## BiFe3O3(TeO3)3 [R3c, #161]
r2SCAN+U results
formation energy from the elements: -1.38 eV/atom

## ordered In0.25Al0.75As [I-42m, #121]
r2SCAN results
formation energy from the elements: -0.56 eV/atom

## ReNF [Pca2_1, #29], spin polarization neglected
r2SCAN results
formation energy from the elements: -0.85 eV/atom

## Cs6NaSbTe [P-6, #174]
PBE results
formation energy from the elements: -0.49 eV/atom

## La2BiO3Br3 [Pmmn, #59]
r2SCAN results
formation energy from the elements: -2.61 eV/atom

## Ba2PdGe2O7 [C2/c, #15]
r2SCAN results
formation energy from the elements: -2.13 eV/atom

## scandium rhodium silicide (Sc4Rh7Si6) [I4/mmm, #139]
r2SCAN results
formation energy from the elements: -1.00 eV/atom

## C15 HfCo2 [Fd-3m]
PBE results
formation energy from the elements: -0.36 eV/atom
expt.: formation enthalpy -118 kJ/mol (by direct synthesis calorimetry)

## iron silicide (Fe9Si) [Cmmm, #65]
PBE results
formation energy from the elements: -0.10 eV/atom

## Hf4B2O [P-3m1, #164]
r2SCAN results
formation energy from the elements: -1.15 eV/atom

## Y-Ga compound YGa2 [P6/mmm, #191]
r2SCAN results
formation energy from the elements: -0.77 eV/atom
expt.: formation enthalpy -204 kJ/mol (give or take 0.024, by direct synthesis calorimetry)

## 2H-MoTe2
r2SCAN+D4 results
formation energy from the elements: -0.28 eV/atom
expt.: MoTe2 (P21/m): formation enthalpy -84 kJ/mol, or -0.2902 eV/atom (powder, 298.15 K, quoted from O'Hare and Hope)

## calcium beryllium cadmium phosphide (CaBeCdP2) [P2_1/m, #11]
PBE results
formation energy from the elements: -0.61 eV/atom

## potassium aluminum telluride (KAlTe2) [I-42d, #122]
r2SCAN+rVV10 results
formation energy from the elements: -0.90 eV/atom

## Ba4CrF10 [I4]
r2SCAN+U results
formation energy from the elements: -3.84 eV/atom

## 1T-SnSe2 [P-3m1]
r2SCAN+rVV10 results
formation energy from the elements: -0.44 eV/atom
expt.: formation enthalpy -125 kJ/mol (298 K)

## Li2C6(CO3) [P321, #150]
r2SCAN+rVV10 results
formation energy from the elements: -0.85 eV/atom

## V-Pt-Be compound VPtBe [P6_3/mmc, #194], spin polarization neglected
r2SCAN results
formation energy from the elements: -0.59 eV/atom

## Ca-Pd-Pt-Be compound Ca2PdPt2Be [Cmcm, #63]
r2SCAN results
formation energy from the elements: -0.81 eV/atom

## TlSrI3 [Cmcm]
r2SCAN+rVV10 results
formation energy from the elements: -1.46 eV/atom

## manganese iron arsenide (MnFeAs2) [P2_1/m, #11], spin polarization neglected
r2SCAN results
formation energy from the elements: 0.07 eV/atom

## KSeH [P2_1/m, #11]
r2SCAN+rVV10 results
formation energy from the elements: -0.82 eV/atom
expt.: KSeH (R-3m): formation enthalpy -35.9 kcal/mol (298 K)

## barium lanthanum bismuth telluride (BaLa4Bi4Te) [I4/mmm, #139]
r2SCAN results
formation energy from the elements: -1.44 eV/atom

## TlMnP3O9 [Pnma, #62]
r2SCAN results
formation energy from the elements: -2.21 eV/atom